crystal, space group, case, functional, result, measured
Sc2SbSe, P4/mmm, -, DFT (r2SCAN), density 5.228 g/cm³; mean distance to the nearest neighbour 2.847 Å; lattice constant a 4.026 Å; lattice constant c 5.695 Å; mean distance from the Sb site to its 6 nearest neighbours 2.847 Å, -
Ga4CaP4S, R3m, -, DFT (r2SCAN), density 3.583 g/cm³; mean distance to the nearest neighbour 2.392 Å; lattice constant a 3.908 Å; lattice constant c 49.93 Å; mean distance from the Ca site to its 4 nearest neighbours 2.675 Å, -
AlIn3N3As, Pmm2, -, DFT (r2SCAN), density 5.993 g/cm³; mean distance to the nearest neighbour 2.148 Å; lattice constant a 3.515 Å; lattice constant b 3.704 Å; lattice constant c 10.39 Å; mean distance from the N site to its 4 nearest neighbours 2.152 Å, -
ScSb2, I4/mcm, -, DFT (r2SCAN), density 6.379 g/cm³; mean distance to the nearest neighbour 2.909 Å; lattice constant a 6.788 Å; lattice constant c 6.518 Å; mean distance from the Sc site to its 10 nearest neighbours 3.102 Å, -
Bi2Au2Ba, P2_1/m, -, DFT-PBEsol, density 11.26 g/cm³; mean distance to the nearest neighbour 2.943 Å; lattice constant a 5.070 Å; lattice constant b 4.843 Å; lattice constant c 11.40 Å; β of the conventional cell 91.67 °, -
GaAl3In2P6, P1, -, DFT (r2SCAN), density 3.552 g/cm³; mean distance to the nearest neighbour 2.393 Å; lattice constant a 6.855 Å; lattice constant b 6.865 Å; lattice constant c 6.875 Å; mean distance from Al to its 4 nearest neighbours 2.376 Å, -
ZrSi, Cmcm, -, DFT (r2SCAN), density 4.768 g/cm³; mean distance to the nearest neighbour 2.755 Å; lattice constant a 3.766 Å; lattice constant b 6.502 Å; lattice constant c 6.787 Å; mean distance from the Zr site to its 10 nearest neighbours 3.083 Å, "a = 3.764, b = 9.917, c = 3.748 Å (diffraction, on the paper's own axes); ZrSi (Pnma): density = 5.6 g/cm³"
Zn3Au2, R-3m, -, DFT (r2SCAN), density 12.70 g/cm³; mean distance to the nearest neighbour 2.698 Å; lattice constant a 4.403 Å; lattice constant c 13.79 Å; mean distance from the Au site to its 14 nearest neighbours 2.896 Å, -
In5As4Sb, I-4m2, -, DFT (r2SCAN), density 5.547 g/cm³; mean distance to the nearest neighbour 2.673 Å; lattice constant a 4.391 Å; lattice constant c 30.92 Å; mean distance from the In site to its 4 nearest neighbours 2.686 Å, -
BiLi9Sb2, Immm, -, DFT-PBEsol, density 4.072 g/cm³; mean distance to the nearest neighbour 2.817 Å; lattice constant a 4.628 Å; lattice constant b 6.538 Å; lattice constant c 13.88 Å; mean distance from Sb to its 8 nearest neighbours 2.818 Å, -
CuAu-ordered GaAlN2, P-4m2, superlattice with a 1 + 1 repeat, DFT (r2SCAN), density 4.745 g/cm³; mean distance to the nearest neighbour 1.906 Å; lattice constant a 3.141 Å; lattice constant c 4.425 Å; mean distance from Al to its 4 nearest neighbours 1.891 Å; mean distance from Ga to its 4 nearest neighbours 1.951 Å, -
Zr5HfN2, C2, -, DFT (r2SCAN), density 7.575 g/cm³; mean distance to the nearest neighbour 2.253 Å; lattice constant a 9.749 Å; lattice constant b 5.666 Å; lattice constant c 5.259 Å; β of the conventional cell 90.47 °, -
Rh6TaHf, P4/mmm, -, DFT (r2SCAN), density 13.79 g/cm³; mean distance to the nearest neighbour 2.723 Å; lattice constant a 5.498 Å; lattice constant c 3.891 Å; mean distance from the Ta site to its 12 nearest neighbours 2.734 Å, -
SrCoO6Cl, P312, -, hybrid DFT (HSE06), density 4.470 g/cm³; mean distance to the nearest neighbour 1.773 Å; lattice constant a 4.714 Å; lattice constant c 5.367 Å; mean distance from the Cl site to its 6 nearest neighbours 1.658 Å, -
CdPb3Te4, P4/mmm, -, DFT (r2SCAN), density 7.749 g/cm³; mean distance to the nearest neighbour 3.121 Å; lattice constant a 4.567 Å; lattice constant c 12.78 Å; mean distance from the Cd site to its 6 nearest neighbours 3.165 Å, -
Ag2BaSiSeS3, Cm, -, hybrid DFT (HSE06), density 4.795 g/cm³; mean distance to the nearest neighbour 2.401 Å; lattice constant a 8.228 Å; lattice constant b 9.607 Å; lattice constant c 6.331 Å; β of the conventional cell 129.6 °, -
Na2Fr2TeSe, Imma, -, DFT (r2SCAN), density 5.020 g/cm³; mean distance to the nearest neighbour 3.311 Å; lattice constant a 7.359 Å; lattice constant b 7.400 Å; lattice constant c 16.98 Å; mean distance from Te to its 4 nearest neighbours 3.152 Å, -
Hf2MoN3, Immm, -, DFT (r2SCAN), density 12.28 g/cm³; mean distance to the nearest neighbour 2.208 Å; lattice constant a 3.140 Å; lattice constant b 4.471 Å; lattice constant c 9.537 Å; mean distance from the Mo site to its 6 nearest neighbours 2.271 Å, -
rock salt BaO, Fm-3m, +2.4% uniaxial deformation along [001], hybrid DFT (HSE06), density 5.952 g/cm³; mean distance to the nearest neighbour 2.748 Å; shortest distance from O to its first shell of neighbours 2.748 Å; longest distance from O to its first shell of neighbours 2.832 Å; mean transverse strain -0.638 %, "unstrained BaO (halite, Fm-3m): density = 6.09 g/cm³ (calculated from molar volume)"
Cs3Cl2Br, P-3m1, -, hybrid DFT (HSE06), density 3.341 g/cm³; mean distance to the nearest neighbour 3.553 Å; lattice constant a 5.047 Å; lattice constant c 12.38 Å; mean distance from the Cs site to its 6 nearest neighbours 3.571 Å, -
NiCu2, I4/mmm, -, DFT (r2SCAN), density 9.319 g/cm³; mean distance to the nearest neighbour 2.482 Å; lattice constant a 2.501 Å; lattice constant c 10.58 Å; mean distance from the Cu site to its 12 nearest neighbours 2.504 Å, -
La2HfZrO7, Cm, at 5 GPa, DFT (r2SCAN), density 7.531 g/cm³; mean distance to the nearest neighbour 2.181 Å; shortest distance from Hf to its first shell of neighbours 2.153 Å; longest distance from Hf to its first shell of neighbours 2.155 Å; change in volume -27.14 %, -
Mg4Ca2Te5S, C2/m, -, DFT-PBEsol, density 4.505 g/cm³; mean distance to the nearest neighbour 2.885 Å; lattice constant a 21.84 Å; lattice constant b 4.182 Å; lattice constant c 7.244 Å; β of the conventional cell 109.2 °, -
RbLiZnS2, I-4m2, -, DFT (r2SCAN), density 3.415 g/cm³; mean distance to the nearest neighbour 2.613 Å; lattice constant a 3.986 Å; lattice constant c 13.59 Å; mean distance from the S site to its 4 nearest neighbours 2.391 Å, -